compound	space group	theory	result	observed
ZrNi₃	Pm3̄m	PBE	volume 13.2 Å³ per atom	ZrNi3 (P63/mmc): volume 13.27 Å³/atom (diffraction)
NaAu₅In₆	P6/mmm	r2SCAN	volume 22.9 Å³ per atom	-
Ba(NH₂)₂ (barium amide)	C2/m	derived from G0W0 with the Bethe-Salpeter equation (from r2SCAN)	computed mismatch between the optical gap and 3.9 eV 0.20 eV	-
Cs₂Sn₂S₅	C2/c	HSE06	computed least direct gap 2.95 eV	-